DFT results

1. Cu2Zn2F7 (copper zinc fluoride) [C2/m, monoclinic]: PBEsol (remark: without LO-TO splitting) highest optical phonon frequency at Γ 599 cm⁻¹
2. La3AgN3 (lanthanum silver nitride) [P4/mmm, tetragonal]: r²SCAN incompressibility 116 GPa
3. cubic perovskite SrFeO3 [Pm-3m, cubic], +2% equibiaxial strain in (001), other strain components zero: HSE06 theoretical band gap 0.0 eV [lab value: SrFeO3 (Pm-3m): band gap = 0.0 eV (film, ellipsometry)]
4. ordered YIn1.5Ga0.5N3 [P4mm, tetragonal], under an applied pressure of 5 GPa: PET-OMat-S (machine-learned potential) volume per atom 13 Å^3/atom
5. SrPtP6 (strontium platinum phosphide) [C2/m, monoclinic]: sX-LDA theoretical band gap 0.4 eV
6. BeSn2ZnTe4 (beryllium tin zinc telluride) [C2/m, monoclinic], -1% isotropic strain within the (001) plane: PBEsol theoretical band gap 0.0 eV
7. WReS2Te2 [Cm, monoclinic]: BEEF-vdW average DOS within approximately ±0.4 eV of the Fermi level 0.221 states/eV per atom
8. Sr2CuO2I [R-3m, rhombohedral]: PET-MAD-S 1.6 (machine-learned potential) volume per atom 24 Å^3/atom
9. Ge4Si5C3 [P3m1, trigonal], -0.8% isotropic strain within the (0001) plane: PBEsol average DOS within approximately ±0.4 eV of the Fermi level 0.176 states/eV per atom, strain energy 1.299 meV/atom, mean in-plane normal stress in the tension-positive convention -1.313 GPa
10. RuCuZn2 intermetallic [P4/mmm, tetragonal]: PBEsol volume per atom 13 Å^3/atom
11. TiWS2Se2 [P-3m1, trigonal]: GFN1-xTB (tight binding) (remark: doubtful: it relaxed to a cell whose proportions differ from the given one's by over 8%) theoretical band gap 0.0 eV
12. LuOBiS2 [P4/nmm, tetragonal], cell parameters taken from CeOBiS2: HSE06+D3(BJ) theoretical direct band gap 1.149 eV
13. NaHg2InS4 (sodium mercury indium sulfide) [Cm, monoclinic], cell parameters taken from AgHg2InS4: r²SCAN mean nearest-neighbour distance 2.482 angstrom, avg. NN distance at the Na site (4 neighbors) 2.606 angstrom
14. CsZnP (cesium zinc phosphide) [P-6m2, hexagonal], -1.6% strain applied along the [1-100] axis: HSE06 theoretical band gap 1.4 eV
15. BaSrScHfO6 [F-43m, cubic]: HSE06 lowest optical phonon frequency at Γ (imaginary shown as negative) -82.36 cm⁻¹
16. BiTlF6 [Fm-3m], +2.4% uniaxial strain along [001], other dimensions held: PBEsol reciprocal of the direction-averaged inverse hole effective mass 0.731 m_e, strain energy 6.023 meV/atom, uniaxial stress (+ tensile, − compressive) 3.865 GPa
17. Hf9Ni11 [I4/m]: BEEF-vdW theoretical band gap 0.0 eV
18. SnTe2 (tin telluride) [P-6m2, hexagonal]: r2SCAN+rVV10 theoretical band gap 0.0 eV
19. Mn2Fe3Co2 intermetallic [Cm, monoclinic]: PBEsol smallest first-neighbour distance of iron 2.393 angstrom, maximum distance from Fe to its first-shell neighbors 2.418 angstrom
20. PbMoO4 (lead molybdenum oxide) [I41/a, tetragonal], under an applied pressure of 16 GPa: LDA reciprocal of the direction-averaged inverse hole effective mass 0.971 m_e
21. MgTa2S4 [Imm2]: SevenNet-0 (machine-learned potential) formation energy -1.2 eV/atom
22. Zn4AlGaO7 (zinc aluminum gallium oxide) [P63/mmc, hexagonal]: PBEsol volume per atom 11 Å^3/atom
23. GeSiO4 [Fdd2], +3% uniaxial strain along [001]: SevenNet-l3i5+D3(BJ) (machine-learned potential) volume per atom 15 Å^3/atom
24. CoPt2Pd5 [I4/mmm], spins ferromagnetic: WC total magnetic moment per atom 0.5 Bohr magnetons per atom